First-principles data

At the PBEsol+D3(BJ) level, ordered Mg0.75Zn0.25O in Pm-3m, #221 (-2% biaxial strain parallel to (001)) shows an atomic volume of 9.1 A^3/atom.
At the PBEsol level, antifluorite Li2Te in Fm-3m shows a directional harmonic mean hole mass ⟨1/mh*⟩⁻¹ of 0.448 m0 and a highest Γ-point phonon frequency of the simulation cell of 399.1 cm-1.
As measured, Lu (P63/mmc) has a resistivity of 76.6 μΩ cm (in the basal plane, 295 K, handbook value), a resistivity of 34.7 μΩ cm (single crystal, along c, 298 K) and an electron–phonon coupling constant of 0.31. At the r²SCAN level, Lu in P6_3/mmc, #194 shows a basal-plane resistivity due to electron-phonon scattering at 300 K of 73.31 micro-ohm cm, a phonon-limited electrical resistivity ρc at 300 K of 31.94 micro-ohm cm, a λe-ph of 0.657 and an average distance an electron travels between collisions at 300 K of 2.289 nm.
According to PBEsol, BaPbSe2 in P4/mmm, #123 has a density of 6.527 g/cc, a ⟨dNN⟩ of 3.172 Å, a mean Ba–neighbor distance (6 nearest neighbors) of 3.173 Å and a mean Pb–neighbor distance (6 nearest neighbors) of 3.173 Å.
At the PBEsol level, TiRuAgGa in I-4m2, #119 shows a B0 of 177 GPa.
According to LDA, BaSn5 in P6/mmm, #191 has a mean density of states in a window of roughly ±0.2 eV centred on EF of 0.482 states/eV per atom.
At the Stillinger-Weber (force field) level, wurtzite GaN in P63mc (-2.25% biaxial strain in the (0001) plane) shows a strain-induced change in total energy of 15.25 meV atom⁻¹ and a mean in-plane stress σ∥ (positive = tensile) of -9.728 GPa.
At the GFN1-xTB (tight binding) level, zincblende Si0.5Ge0.5 in F-43m, #216 (-0.5% biaxial strain parallel to (001)) shows a directional harmonic mean hole mass ⟨1/mh*⟩⁻¹ of 0.211 m0, a strain-induced change in total energy of 0.421 meV atom⁻¹ and a mean in-plane stress σ∥ (positive = tensile) of -0.583 GPa.
Experiment gives CdTe (zinc blende, F-43m) at ambient pressure a band gap of 1.5 eV. At the PBEsol level, zinc-blende CdTe in F-43m (at 2 GPa) shows a theoretical bandgap of 0.77 eV.
Experiment gives ZrN (Fm-3m) a plasma energy of 8.08 eV (film, Drude-Lorentz fit to a published dielectric function). At the r²SCAN level, ZrN in Fm-3m, #225 (lattice fixed to that of ZrC) shows a mean density of states in a window of roughly ±0.2 eV centred on EF of 0.358 states/eV per atom, a mean magnitude of the group velocity on the Fermi surface of 9.719 10⁵ m/s, an unscreened plasma energy averaged over polarisation directions of 8.371 eV and a (ρλ)_avg over directions of 7.030 10⁻¹⁶ Ω m².
At the HSE06@PBE level, SrGaSnH in P3m1, #156 (+0.8% biaxial strain parallel to (0001)) shows a theoretical bandgap of 0.93 eV.
At the PBE level, ordered AlP0.5As0.5 in P-4m2, #115 (under biaxial strain of +2% in the (001) plane, other dimensions fixed) shows a me* of 0.30 m0.
According to PBEsol, ordered Sn0.5Si0.5O2 in I-4, #82 (-2.4% uniaxial strain parallel to [001]) has a me* of 0.60 m0.
At the r²SCAN level, TiTaC2 in I4_1/amd, #141 shows a mean density of states in a window of roughly ±0.2 eV centred on EF of 0.275 states/eV per atom.
According to MACE-MPA-0 (machine-learned potential), rutile-type RhO2 (lattice fixed to that of IrO2) has a lowest zone-center optical phonon frequency (negative if imaginary) of 116.1 cm-1.
Experimentally, unstrained Al (Fm-3m) has a plasma energy of 14.9 eV, a plasma energy of 15.1 eV (Drude plasma energy), a plasma energy of 14.98 eV and a product of resistivity and mean free path of 7.6 10⁻¹⁶ Ω m² (single crystal, by Fuchs' model, residual resistivity against thickness). At the PBE+D4 level, fcc Al (-0.75% biaxial strain parallel to (001)) shows a mean density of states in a window of roughly ±0.2 eV centred on EF of 0.374 states/eV per atom, a mean magnitude of the group velocity on the Fermi surface of 14.82 10⁵ m/s, an unscreened plasma energy averaged over polarisation directions of 12.44 eV, a free-carrier plasma energy in the ab plane of 12.41 eV, a Drude plasma energy ħω_p along the c axis of 12.49 eV and a (ρλ)_avg over directions of 5.014 10⁻¹⁶ Ω m².
According to PBEsol, NbTiN2 in P4/nmm, #129 has a B0 of 317 GPa.
According to r²SCAN, Al3NP2 in P3m1, #156 (+1.6% biaxial strain parallel to (11-20)) has a strain along the (11-20) plane normal of -1.121 %.
At the PBEsol level, AlBNAs in R3m shows a GH of 102.3 GPa, an E_VRH of 250.8 GPa, a second-order elastic constant C11 of 335.0 GPa, a second-order elastic constant C12 of 73.07 GPa and a second-order elastic constant C13 of 52.28 GPa.
According to PBEsol, BeZnS2 in P-4m2 (-2.4% uniaxial strain along [100]) has a me* of 0.40 m0.
According to PBEsol, ZrVC2 in P4/mmm, #123 has a second-order elastic constant C13 of 108.2 GPa, a second-order elastic constant C33 of 577.0 GPa, a second-order elastic constant C44 of 164.2 GPa, an unscreened plasma energy averaged over polarisation directions of 4.654 eV, a free-carrier plasma energy in the ab plane of 4.184 eV and a Drude plasma energy ħω_p along the c axis of 5.474 eV.
According to PBEsol, NbMo3N4 in P-6m2, #187 has a mean density of states in a window of roughly ±0.2 eV centred on EF of 0.338 states/eV per atom, a GH of 235.8 GPa, an E_VRH of 583.2 GPa, a second-order elastic constant C11 of 630.8 GPa, a second-order elastic constant C12 of 202.2 GPa and a second-order elastic constant C13 of 223.0 GPa.
At the LDA (VWN) level, MgAg in Pm-3m, #221 (lattice fixed to that of YAg) shows a mean density of states in a window of roughly ±0.2 eV centred on EF of 0.334 states/eV per atom and a mean magnitude of the group velocity on the Fermi surface of 12.78 10⁵ m/s.
As measured, HgS (F-43m) has a C11 of 81.3 GPa (cubic), a C12 of 62.2 GPa (β, 300 K) and a C44 of 26.4 GPa (β, 300 K). At the PET-OMAD-S (machine-learned potential) level, β-HgS in F-43m shows a GH of 13.85 GPa, an E_VRH of 38.50 GPa, a second-order elastic constant C11 of 67.40 GPa, a second-order elastic constant C12 of 53.93 GPa, a second-order elastic constant C44 of 22.34 GPa and a highest Γ-point phonon frequency of the simulation cell of 269.6 cm-1.
At the PBEsol level, Heusler LiPd2Ge (ε = -3% along [001], all other strain components zero) shows a lowest zone-center optical phonon frequency (negative if imaginary) of 134.8 cm-1.
According to revPBE, IrPd in P4/mmm, #123 has an atomic volume of 14.9 A^3/atom.
Experimentally, AlSb (F-43m) has a shear modulus of 32.5 GPa (isotropic average), a Young's modulus of 83 GPa (polycrystal, 298 K), a C11 of 87.69 GPa (zinc blende, 300 K), a C12 of 44.3 GPa (300 K) and a C44 of 41.55 GPa (sphalerite, 300 K, ultrasonic wave propagation). According to PBEsol, zincblende AlSb has a GH of 28.78 GPa, an E_VRH of 73.30 GPa, a second-order elastic constant C11 of 80.52 GPa, a second-order elastic constant C12 of 40.59 GPa, a second-order elastic constant C44 of 36.78 GPa and a highest Γ-point phonon frequency of the simulation cell of 336.0 cm-1.
As measured, CdSe (P63mc) has a volume of 28.05 Å³/atom (diffraction). At the r²SCAN level, B1 CdSe shows an atomic volume of 23.0 A^3/atom.
According to PBEsol, Hf4CN3 in Pm-3m, #221 has a Debye temperature from elastic constants of 537.2 K.
When unstrained PbSe (halite, Fm-3m) is measured, the band gap is 0.27 eV. According to GW (G0W0 from PBEsol), clausthalite (PbSe) (+1.5% uniaxial strain parallel to [001]) has a theoretical bandgap of 0.62 eV.
In the lab, GaP (F-43m) at ambient pressure shows a C44 of 70.33 GPa (single crystal, 300 K), a longitudinal speed of sound of 6.32 km/s (298 K) and a transverse speed of sound of 3.75 km/s. In the lab, GaP (zincblende, F-43m) at ambient pressure shows a Poisson's ratio of 0.307 and a Debye temperature of 460 K (300 K). According to PBEsol, zinc-blende GaP in F-43m (at 2 GPa) has a second-order elastic constant C44 of 68.36 GPa, a νH of 0.259, a longitudinal wave velocity of the polycrystalline aggregate of 6.226 km s⁻¹, a shear sound speed (polycrystalline) of 3.549 km s⁻¹ and a Debye temperature from elastic constants of 435.0 K.
At the MS2 level, NaCl-type BaSe (-1.5% biaxial strain parallel to (001)) shows a strain-induced change in total energy of 5.439 meV atom⁻¹ and a mean in-plane stress σ∥ (positive = tensile) of -1.632 GPa.